Measurements on SrO (Fm-3m) find a formation enthalpy of -3.068 eV/atom (298 K, Kubaschewski thermochemical tables). When SrO (P63/mmc) is calculated with DFT-r2SCAN, the energy of formation is -2.9 eV per atom. We ran DFT-r2SCAN on Ga5Al3GeO14 (Cm) and found that its electronic permittivity by r2SCAN is 3.42. We ran DFT-r2SCAN on NaSrGaO3 (No. 33) and found that its net moment is 0.0 μB per atom. We ran r²SCAN+rVV10 on a neutral S vacancy defect (VS) in Y4BiS2 (No. 63) (S-rich conditions) and found that its defect formation energy is 5.0 eV.